First-principles data

Compound & Space group & Case & Method & Remark & Result & observed \\
\hline
TiTaRu$_{2}$ & P$\bar{6}$m2 & - & r2SCAN+SOC & doubtful: it includes the strain energy of another functional's geometry & ΔE$_{f}$ -0.14 eV per atom & - \\
AlB$_{2}$P$_{3}$ & Imm2 & - & HSE03 & - & calculated bandgap energy 0.89 eV & - \\
BaSrTe$_{2}$ & P4/mmm & - & DFT (PBEsol) & - & bulk modulus K 34 GPa & - \\
AlCu$_{2}$ & I4/mmm & - & PET-OMAD-S (machine-learned potential) & - & volume 12.2 Å3/atom & - \\
C & Fd$\bar{3}$m & (001) biaxial strain, ε$_{∥}$ = +1.6%, ε$_{⊥}$ = 0 & DFT (PBEsol) & - & mean nearest-neighbour (NN) spacing 1.557 Å; minimum distance from C to its nearest neighbors 1.557 Å; d$_{max}$ from C to its first coordination shell 1.557 Å & - \\
α-alane (AlH$_{3}$) & - & -1% equibiaxial strain in (10$\bar{1}$0) & PBE0 & - & calculated bandgap energy 4.54 eV & unstrained AlH3 (R-3c): optical gap = 3.72 eV (powder, UV-vis diffuse reflectance absorption edge) \\
LuAuGe & P6$_{3}$mc & +1.5% equibiaxial strain in (0001) & DFT (PBEsol) & - & volume 19.8 Å3/atom & unstrained LuAuGe (P63mc): volume = 19.68 Å³/atom (diffraction) \\
α-NaCoO$_{2}$ & - & - & DFT (PBEsol) & doubtful & calculated bandgap energy 0.94 eV & - \\